Computed values

compound	symmetry	method	volume [Å³/atom]	experiment
Sc4PdCu2Ga	R-3m	r²SCAN+rVV10	17.5	-
BaSr4Zn	P4/mmm	r²SCAN+SOC	48.1	-
In12Ni3Co	Amm2	PBEsol	20.5	-
TiZrAs2TeSe	Imm2	PET-OMAD-S (machine-learned potential)	20.0	-
Ni5Ir	Amm2	r2SCAN	11.3	-
GaAl3S2Se4	P1	PET-MAD-S 1.6 (machine-learned potential)	24.3	-
Sn2AgMgSr	I-4m2	r²SCAN+D3(BJ)	26.0	-
HgTl2SiTe4	I-42m	PBEsol	30.3	-
AsP	R-3m	rVV10	21.4	-
CdCu2SiS4	I-42m	PET-MAD-S 1.6 (machine-learned potential)	19.1	CdCu2SiS4 (Pmn21): volume = 19.24 Å³/atom (diffraction)
Au6Ca2Sb	P-3m1	r2SCAN	21.8	-
BaPbCu4O4	I-4m2	PBEsol	15.4	-
Sc2Hf3N4	P-3m1	r2SCAN	12.8	-
Ni2Cu3Co3	P2/m	PBEsol	10.7	-
GaIn3Ba2O8	R-3m	MACE-MPA-0 (machine-learned potential)	16.2	-
Pt3PdO2Cl4	C2/m	PBEsol	20.2	-
MoNb11	Cmmm	PET-OMAD-S (machine-learned potential)	17.3	-
Ga2MgSe2Te2	C2	LDA	27.4	-
Sn4Pt2Rh	C2/m	HSE06	20.7	-
SnHfCd2Cu4S8	Amm2	HSE06	21.5	-
ZnCuAuRh	F-43m	r²SCAN+D3(BJ)+SOC	13.5	-
GaRu2Hf3	P4/mmm	HISS	17.2	-
AlYN2	Pna2_1	HSE06	13.6	-
Al5Ag	P-3m1	PET-OMAD-S (machine-learned potential)	16.2	-